First-principles data

1. WSn3Te8 [P-6m2], on the lattice of WMo3Te8: optB86b-vdW density of states within about 0.4 eV of the Fermi level 0.603 states/eV per atom
2. InWO3 [Pm-3m], started as Pm-3m: PW91 (remark: doubtful: it includes the strain energy of another functional's geometry) energy of formation -1.59 eV per atom
3. SrZrO2Te [P4/mmm]: LDA (VWN) (remark: doubtful) hole mass (harmonic mean over directions) 1.757 m_e
4. beta-quicksilver: PET-OMat-S (machine-learned potential) (remark: doubtful: it relaxed to a cell whose proportions differ from the given one's by over 8%) shear modulus (Hill average) 1.20 GPa, Young's modulus (Hill average) 3.30 GPa, elastic constant C11 5.00 GPa, elastic constant C12 4.08 GPa, elastic constant C13 4.06 GPa, elastic constant C33 5.10 GPa [expt.: Hg (solid, R-3m): Young's modulus = 27.4 GPa (83 K)]
5. Dy2Fe17C3 [R-3m]: DFT (PBE) lattice constant a 8.606 Å, lattice constant c 12.49 Å
6. ordered W0.5Mo0.5Se2 [P-6m2], +0.8% biaxial strain in the (0001) plane: PBE+D3(BJ) lowest optical phonon at the zone centre (negative if imaginary) 27.80 cm⁻¹
7. ordered FeS0.25Te0.75 [I4mm], at 12 GPa: r²SCAN+rVV10 density of states within about 0.2 eV of the Fermi level 0.459 states/eV per atom, spin polarisation near the Fermi level 21.49 %, largest spin moment on one atom 2.219 μB
8. ordered InSb0.5As0.5 [P-4m2]: SevenNet-l3i5 (machine-learned potential) shear modulus (Hill average) 16.13 GPa, Young's modulus (Hill average) 42.82 GPa, elastic constant C11 65.65 GPa, elastic constant C12 25.15 GPa, elastic constant C13 32.91 GPa, elastic constant C33 58.48 GPa
9. InGaAl4Sb6 [P3m1]: DFT (PBE) lattice constant a 4.453 Å, lattice constant c 21.79 Å, density 4.541 g/cm³, mean distance to the nearest neighbour 2.705 Å, shortest distance from Sb to its first shell of neighbours 2.684 Å, longest distance from Sb to its first shell of neighbours 2.857 Å
10. RbBe2BO3F2 [R32], on the lattice of CsBe2BO3F2: HSE06@PBE calculated band gap 7.18 eV [expt.: unstrained RbBe2BO3F2 (R32): optical gap = 8.18 eV (UV absorption edge)]
11. ordered In0.5Ga0.5S [R3m]: SevenNet-0+D3(BJ) (machine-learned potential) volume 23.6 Å³ per atom
12. FeCoNi [P2/m], +1.6% uniaxial strain along [001]: DFT (PBE) density of states within about 0.2 eV of the Fermi level 0.832 states/eV per atom, spin polarisation near the Fermi level -63.19 %, largest spin moment on one atom 2.663 μB, energy relative to the unstrained cell 2.616 meV/atom, uniaxial stress, positive in tension 4.731 GPa
13. wurtzite beryllium selenide [P63mc], -1.5% biaxial strain in the (0001) plane: GFN1-xTB (tight binding) volume 16.6 Å³ per atom
14. LaNbO4 (lanthanum orthoniobate) [I41/a], +1% biaxial strain in the (001) plane: DFT (PBEsol) (remark: doubtful) mean electron mass 3.21 electron masses
15. VSnSSe3 [P3m1]: PBE+D3(BJ) lattice constant a 3.591 Å, lattice constant c 11.63 Å, density 5.608 g/cm³, mean distance to the nearest neighbour 2.566 Å
16. InBPSb [R3m]: DFT (PBEsol) (remark: without LO-TO splitting) top optical phonon 681 cm⁻¹
17. NaCl-type scandium monoselenide, +1.6% uniaxial strain along [111]: WC volume 20.1 Å³ per atom [expt.: unstrained ScSe (Fm-3m): volume = 20.09 Å³/atom (diffraction)]
18. Na4SeSO8 [F222]: DFT (r2SCAN) calculated band gap 4.64 eV
19. MgCdCr3O8 [P63mc]: PBE+U net moment 0.46 μB per atom
20. Li2SrTaNbO7 [Cmmm]: HSE06@PBE calculated band gap 3.77 eV
21. BaHfSi3O9 [P-6c2]: HSE06@PBE calculated band gap 6.53 eV
22. BaS2 (barium disulfide) [C2/c]: DFT (PBE) (remark: doubtful) hole mass (harmonic mean over directions) 1.545 m_e
23. Al2O3 (aluminum(III) oxide) [R-3]: DFT (PBE) lowest optical phonon at the zone centre (negative if imaginary) 266.4 cm⁻¹, mean electronic relative permittivity 3.151, long-wavelength refractive index (mean over directions) 1.775, birefringence (extraordinary less ordinary index) -0.043 [expt.: Al2O3 (corundum, R-3c): size of the birefringence = 0.008 (ruby and sapphire varieties); Al2O3 (phase not stated): electronic permittivity = 3.1, refractive index = 1.76 (mean index)]
24. LuLaRu6Si4 [P6/mmm], at 4.5 GPa: DFT (r2SCAN) change in volume -2.205 %